compound & symmetry & case & theory & remark & result & experimental value \\
\hline
tetragonal In$_4$Sn$_3$Pb & I-42m & - & DFT (PBEsol) & - & unit cell dimension a 8.277 angstrom; length of lattice vector c 6.325 angstrom; ρ$_{calc}$ 7.839 g/cm³; average nearest-neighbor distance 3.014 angstrom & - \\
filled skutterudite LaFe$_4$P$_{12}$ & - & - & DFT (PBEsol) & - & unit cell dimension a 7.743 angstrom; ρ$_{calc}$ 5.251 g/cm³; average nearest-neighbor distance 2.267 angstrom; minimum first-shell coordination distance d$_{min}$ of Fe 2.223 angstrom; first-shell Fe bond distance (max.) 2.223 angstrom & a = 7.832 Å (powder), density = 5.08 g/cm³ (X-ray density, X-ray diffraction) \\
Ba2FeTaO6 & P4/mmm & -3% biaxial strain in the (001) plane & DFT (PBE) & not the ground state & unit cell dimension a 3.917 angstrom; length of lattice vector c 8.812 angstrom; ρ$_{calc}$ 7.461 g/cm³; average nearest-neighbor distance 2.135 angstrom; minimum first-shell coordination distance d$_{min}$ of Ta 1.958 angstrom; first-shell Ta bond distance (max.) 2.005 angstrom & - \\
orthorhombic TiWO$_5$ & Pmm2 & -1.6% axial strain in the [010] direction & r2SCAN meta-GGA & - & unit cell dimension a 3.830 angstrom; lattice constant b 12.46 angstrom; length of lattice vector c 3.827 angstrom; ρ$_{calc}$ 5.667 g/cm³; average nearest-neighbor distance 1.810 angstrom; minimum first-shell coordination distance d$_{min}$ of Ti 1.734 angstrom & - \\
orthorhombic ordered W$_{0.5}$Mo$_{0.5}$ & Cmmm & -2% (010) biaxial strain & DFT (PBE) & - & unit cell dimension a 3.107 angstrom; lattice constant b 4.573 angstrom; length of lattice vector c 4.402 angstrom; ρ$_{calc}$ 14.86 g/cm³; average nearest-neighbor distance 2.694 angstrom; minimum first-shell coordination distance d$_{min}$ of W 2.694 angstrom & - \\
SrC2-II & C2/c & -2% uniaxial strain along [001] & DFT (PBE) & - & unit cell dimension a 7.074 angstrom; lattice constant b 4.505 angstrom; length of lattice vector c 7.736 angstrom; ρ$_{calc}$ 3.165 g/cm³; average nearest-neighbor distance 1.761 angstrom; minimum first-shell coordination distance d$_{min}$ of Sr 2.761 angstrom & SrC2 (C2/c): a = 7.045, b = 4.468, c = 7.684 Å (powder X-ray diffraction, on the paper's own axes); unstrained SrC2 (tetragonal, I4/mmm): density = 3.2 g/cm³ \\
PdAuSn4Sb4 & C222 & -1.2% uniaxial strain along [010] & DFT (PBEsol) & - & unit cell dimension a 6.460 angstrom; lattice constant b 11.65 angstrom; length of lattice vector c 6.537 angstrom; ρ$_{calc}$ 8.542 g/cm³; average nearest-neighbor distance 2.817 angstrom; minimum first-shell coordination distance d$_{min}$ of Au 2.895 angstrom & - \\
tetragonal CrNbO$_4$ & I4$_1$md & - & PBE+U & - & unit cell dimension a 6.701 angstrom; length of lattice vector c 6.122 angstrom & - \\
Sn3Ge2SiN8 & Pm & +0.75% uniaxial strain along [100] & DFT (PBE) & - & unit cell dimension a 8.333 angstrom; lattice constant b 3.249 angstrom; length of lattice vector c 8.298 angstrom; ρ$_{calc}$ 5.340 g/cm³; average nearest-neighbor distance 1.897 angstrom; minimum first-shell coordination distance d$_{min}$ of N 1.755 angstrom & - \\
monoclinic Pt$_5$Ni$_3$Ge$_2$Si$_6$ & Pm & +0.75% axial strain in the [100] direction & DFT (PBE) & - & unit cell dimension a 8.160 angstrom; lattice constant b 3.558 angstrom; length of lattice vector c 8.123 angstrom; ρ$_{calc}$ 10.35 g/cm³; average nearest-neighbor distance 2.384 angstrom; minimum first-shell coordination distance d$_{min}$ of Ge 2.444 angstrom & - \\
anatase TiO$_2$ & - & +2% axial strain in the [001] direction & DFT-LDA & - & unit cell dimension a 3.726 angstrom; length of lattice vector c 9.656 angstrom; ρ$_{calc}$ 3.958 g/cm³; average nearest-neighbor distance 1.912 angstrom; minimum first-shell coordination distance d$_{min}$ of Ti 1.912 angstrom; first-shell Ti bond distance (max.) 1.985 angstrom & unstrained TiO2 (anatase, I41/amd): a = 3.784, c = 9.515 Å, density = 3.9 g/cm³ (theoretical density) \\
SnSi2 & I-4m2 & -2.25% biaxial strain in the (001) plane & DFT (PBEsol) & - & unit cell dimension a 4.008 angstrom; length of lattice vector c 17.77 angstrom; ρ$_{calc}$ 4.068 g/cm³; average nearest-neighbor distance 2.464 angstrom; minimum first-shell coordination distance d$_{min}$ of Sn 2.543 angstrom; first-shell Sn bond distance (max.) 2.554 angstrom & - \\